formula & symmetry & case & functional & remark & result & experimental value \\
\hline
CaCu5-type SrCu5 & P6/mmm & -1% biaxial strain in the (0001) plane & LDA & - & mean atomic volume 14.6 Å3/atom & unstrained SrCu5 (P6/mmm): volume = 16.21 Å³/atom (diffraction) \\
sinoite (Si2N2O) & - & +0.5% equibiaxial strain in (001) & revPBE+D3(BJ) & doubtful & harmonic mean of the directional hole effective masses 3.009 m_e & - \\
GeSnO4 & P21 & - & r2SCAN & doubtful & harmonic mean of the directional hole effective masses 4.870 m_e & - \\
orthorhombic VGaO4 & Cmmm & - & PBEsol & - & mean atomic volume 9.9 Å3/atom & - \\
tetragonal PbBr2 & P4_2/mnm & -0.5% equibiaxial strain in (001) & PBEsol & - & calculated direct gap Eg,dir 2.591 eV & unstrained PbBr2 (Pnma): band gap = 4.1 eV (8 K, two-photon excitation spectroscopy) \\
rhombohedral Au4Zr3 & R-3 & - & r2SCAN & - & mean density of states in a window of roughly ±0.4 eV centred on EF 0.877 states/eV per atom & - \\
orthorhombic Al6GaPAs6 & Imm2 & - & PBEsol & - & calculated bandgap energy 1.29 eV & - \\
orthorhombic MnTe & Cmc2_1 & - & RPBE & - & largest atomic spin magnetic moment 4.064 μ_B & MnTe (NiAs type, P63/mmc): ordered moment = 5 μB (for Mn) \\
trigonal LiBS2 & P3m1 & - & HSE06@PBE & doubtful: the k-points may have missed a band edge, or a crossing of bands & calculated bandgap energy 1.71 eV & - \\
cubic BiMnSr2O6 & Fm-3m & - & r2SCAN & doubtful: it includes the strain energy of another functional's geometry & formation energy per atom -2.25 eV atom⁻¹ & - \\
layered hexagonal AlN & - & - & PBE & - & mean clamped-ion dielectric constant 4.611; isotropically averaged refractive index n(λ → ∞) 2.147; double refraction (ne − no) 0.105 & AlN (P63mc): electronic permittivity = 4.6; AlN (wurtzite, P63mc): refractive index = 2.1 (at 555 nm, 300 K) \\
BiCl3 & - & isolated sheet & LDA & - & valence band maximum below the vacuum level 7.79 eV & - \\